DFT results

r²SCAN run on Am in Fm-3m finished: total DOS at the Fermi energy calculated with SOC = 1.68 per eV per atom
r²SCAN run on ScFe2Pt9 intermetallic in P4/mmm finished: total DOS at the Fermi energy calculated with SOC = 0.67 per eV per atom, cohesive energy with SOC = 5.51 eV atom⁻¹
HSE06 run on lead iron neptunium oxide (PbFeNpO6) in P-31c finished: calculated smallest direct gap = 2.05 eV, calculated band gap with SOC = 1.86 eV
r²SCAN run on AuSc4GeC in Cmcm finished: maximum ρλ over the transport axes = 68.7 ×10⁻¹⁶ Ω m²
r²SCAN run on scandium nickel germanide (Sc3NiGe2) in Pnma finished: Ge 4p PDOS per atom integrated over occupied states = 3.5, germanium 4p band centre (filled states only, Fermi level at zero) = -2.54 eV
r²SCAN run on iron aluminum sulfide (FeAl2S4) in I-4 finished: hole effective mass mh* in the (001) plane = 7.6 m_0
r²SCAN run on PdCuGa5 intermetallic in C2/c finished: abs. cross section per particle volume (small sphere in water, 400–700 nm) = 8.7 μm²/μm³, abs. cross section per particle volume (small sphere in water, 700–1350 nm) = 2.5 μm²/μm³
r2SCAN+rVV10 run on hexagonal GeSe finished: bulk modulus = 33 GPa; vs experimental value: GeSe (Pnma): bulk modulus = 37.9 GPa
r2SCAN+U run on MnUF6·3H2O in C2/c finished: depth of the opposite-spin VBM below the overall VBM = 2.68 eV, spin splitting between the conduction band edges = 1.03 eV
r²SCAN run on Mn2Pd5Pt5 intermetallic in C2/m finished: average QTAIM charge of Mn = 1.07 e, average QTAIM charge of Pd = -0.04 e, average QTAIM charge of Pt = -0.38 e
r²SCAN run on Ca3Mg9Ag2 intermetallic in Immm finished: maximum ρλ over the transport axes = 14.8 ×10⁻¹⁶ Ω m²
r²SCAN run on lutetium telluride (Lu8Te) in P-62m finished: abs. cross section per particle volume (small sphere in water, 400–700 nm) = 16 μm²/μm³, abs. cross section per particle volume (small sphere in water, 700–1350 nm) = 5.5 μm²/μm³
r²SCAN run on lithium plutonium nitride (Li3PuN3) in I4/mmm finished: ΔEf = -0.89 eV atom⁻¹
r²SCAN run on V4GeSiC2 in P-6m2 finished: bulk modulus = 208 GPa
r²SCAN run on lanthanum yttrium selenide (LaY5Se6) in C2/m finished: electric field gradient Vzz at La = -0.76 ×10²¹ V/m², quadrupole asymmetry parameter for lanthanum = 0.04, absolute value of the nuclear quadrupole coupling constant of lanthanum = 3.80 MHz, highest NQR transition frequency for La = 0.814 MHz
r2SCAN+rVV10 run on Sr2C2I in P-1 finished: C 2p PDOS per atom integrated over occupied states = 3.4, carbon 2p band centre (filled states only, Fermi level at zero) = -4.72 eV, I 5p PDOS per atom integrated over occupied states = 5.7, iodine 5p band centre (filled states only, Fermi level at zero) = -5.47 eV
r2SCAN+rVV10 run on RbGe3P3 in Pmc21 finished: calculated band gap = 1.31 eV
r²SCAN run on Sc2Te2S2O13 in P-1 finished: mean atoms-in-molecules (AIM) basin volume for Sc = 8.5 Å^3, mean atoms-in-molecules (AIM) basin volume for Te = 18.2 Å^3, mean atoms-in-molecules (AIM) basin volume for S = 3.3 Å^3, mean atoms-in-molecules (AIM) basin volume for O = 15.0 Å^3
r²SCAN run on zirconium nickel silicide (Zr2Ni2Si3) in Cmcm finished: minimum Ni–Si interatomic distance = 2.25 Å, minimum Zr–Si interatomic distance = 2.72 Å
r²SCAN run on CeB2C2 in P4/mbm finished: Fermi-level DOS projected onto Ce 5d orbitals (per eV per Ce atom) = 0.36, Fermi-level DOS projected onto Ce 4f orbitals (per eV per Ce atom) = 1.13, Fermi-level DOS projected onto B 2p orbitals (per eV per B atom) = 0.089, Fermi-level DOS projected onto C 2p orbitals (per eV per C atom) = 0.052
r2SCAN+rVV10 run on lanthanum iridium selenide (La4IrSe3) in Cmmm finished: Drude plasma energy ħΩ_p = 2.32 eV, root mean square (RMS) electron velocity on the Fermi surface = 2.73 ×10⁵ m/s, ρλ = 27.4 ×10⁻¹⁶ Ω m², ħω_p,min = 2.11 eV, largest intraband plasma frequency = 2.44 eV, ρ0λ along the best axis = 26.1 ×10⁻¹⁶ Ω m²
r²SCAN run on ZnAgY2As2O2 in P-4m2 finished: imaginary part of the interband dielectric function at 0.5 eV = 12, imaginary part of the interband dielectric function at 0.75 eV = 6.2, imaginary part of the interband dielectric function at 1 eV = 4.3, imaginary part of the interband dielectric function at 1.25 eV = 3.6, imaginary part of the interband dielectric function at 1.5 eV = 3.6, imaginary part of the interband dielectric function at 2 eV = 0.94
r2SCAN+rVV10 run on (C6H8N2)(C6I2F4) in P-1 finished: bulk modulus = 14 GPa
r2SCAN+rVV10 run on SrBaSb2As2 in Pm finished: Ba 5p PDOS per atom integrated over occupied states = 6.0, barium 5p band centre (filled states only, Fermi level at zero) = -13.55 eV, Sb 5s PDOS per atom integrated over occupied states = 1.8, antimony 5s band centre (filled states only, Fermi level at zero) = -8.93 eV, Sb 5p PDOS per atom integrated over occupied states = 3.7, antimony 5p band centre (filled states only, Fermi level at zero) = -2.29 eV
r2SCAN shifted to the HSE06 gap run on Na2CaPd2O6 in C2/m finished: long-wavelength refractive index = 2.33, electronic contribution to the dielectric constant = 5.42, index of refraction at 589 nm = 2.50, long-wavelength Δn = 0.294, birefringence at 589 nm = 0.371, Abbe number Vd = 8.3
r2SCAN + spin-orbit coupling run on C34H32N2S2 in P-1 finished: hole-band spin splitting = 0.00 meV, valence-band linear Rashba/Dresselhaus spin-splitting coefficient = 0.00 eV Å, spin splitting ΔCB = 0.00 meV, spin-splitting coefficient α for conduction electrons = 0.00 eV Å
r²SCAN run on tungsten cobalt boride (W2Co21B6) in Fm-3m finished: electric field gradient Vzz at W = 0.00 ×10²¹ V/m², electric field gradient Vzz at B = 0.36 ×10²¹ V/m², quadrupole asymmetry parameter for boron = 0.00, absolute value of the nuclear quadrupole coupling constant of boron = 0.356 MHz, highest NQR transition frequency for B = 0.178 MHz
r²SCAN run on Cs2RbZnF6 in Fm-3m finished: Cs 5p PDOS per atom integrated over occupied states = 5.9, cesium 5p band centre (filled states only, Fermi level at zero) = -5.46 eV, Rb 4p PDOS per atom integrated over occupied states = 5.9, rubidium 4p band centre (filled states only, Fermi level at zero) = -7.82 eV, Zn 3d PDOS per atom integrated over occupied states = 9.7, zinc 3d band centre (filled states only, Fermi level at zero) = -4.57 eV
r2SCAN+rVV10 run on AgNdSrSe2S in Cmcm finished: energy separation ΔE to the next valence band = 0.00 eV
r²SCAN run on SnAgTeS4 in Imma finished: real part ε1 of the complex permittivity for 633 nm light = 13, imaginary permittivity ε″ at 633 nm = 3.6
r2SCAN+rVV10 run on KTb(C2O4)(SO4)·H2O in P21/c finished: K 3p PDOS per atom integrated over occupied states = 6.0, potassium 3p band centre (filled states only, valence band top at zero) = -11.15 eV, Tb 5d PDOS per atom integrated over occupied states = 1.2, terbium 5d band centre (filled states only, valence band top at zero) = -4.19 eV, H 1s PDOS per atom integrated over occupied states = 0.4, hydrogen 1s band centre (filled states only, valence band top at zero) = -7.15 eV
r²SCAN run on Sr3IrZn in Pmmn finished: maximum ρλ over the transport axes = 34.2 ×10⁻¹⁶ Ω m²